Calculated properties

With GW (G0W0@PBE), we obtain for rock-salt RbI in Fm-3m (at 1 GPa) a calculated band gap of 5.97 eV. Measurements on RbI (rocksalt, Fm-3m) at ambient pressure find a band gap of 6.0 eV (80 K, direct, Γ15(3/2)-Γ1 interband threshold, optical absorption).

Calculations on Sb$_{2}$SeTe$_{2}$ in R3m, no. 160 with PBE+D3(BJ) yield a density of 6.494 g/cm³, a ⟨d$_{NN}$⟩ of 2.953 Å, a length of lattice vector a of 4.190 Å, a unit-cell edge length c of 29.15 Å and a min. NN distance for Sb of 2.842 Å.

Calculations on ordered Co$_{2}$Hf$_{0.5}$Ti$_{0.5}$Ge$_{2}$ in Cmmm, no. 65 with MACE-MPA-0 (machine-learned potential) (remark: without LO-TO splitting) yield a highest phonon wavenumber at q = 0 (without LO–TO splitting) of 341 cm-1.

With DFT (PBE), we obtain for Rb$_{2}$Mg$_{2}$SbBi in P4mm, no. 99 ([001] axis strained by +2%, remaining dimensions unchanged) a ⟨d$_{NN}$⟩ of 3.251 Å, a shortest center-to-vertex distance in the Sb coordination polyhedron of 2.978 Å and a maximum first-shell Sb–neighbour separation r$_{max}$ of 2.978 Å.

Calculations on Ti$_{2}$WTa$_{4}$C$_{7}$ in Cm, no. 8 (under biaxial strain of -2.4% in the (001) plane, other dimensions fixed) with DFT (r2SCAN) (remark: doubtful: the average over energy may be far from the value at the Fermi level itself, and can even change the other way) yield a density of electronic states g(E) within roughly 0.4 eV on either side of the Fermi level of 0.290 states/eV per atom.

With DFT (PBEsol), we obtain for ordered TlCl$_{0.5}$Br$_{0.5}$ in P4/mmm, no. 123 a mean atomic volume of 33.4 Å³/atom.

With DFT (PBEsol), we obtain for fergusonite LaNbO4 in C2/c a calculated band gap of 3.62 eV. In the lab, it shows a band gap of 4.35 eV (monoclinic fergusonite, powder, UV-vis diffuse reflectance).

Calculations on Be$_{2}$CaAs$_{2}$ in P-3m1, no. 164 (under uniaxial strain of +1% in the [0001] direction) with PET-OMAD-S+D3(BJ) (machine-learned potential) yield a mean atomic volume of 16.7 Å³/atom.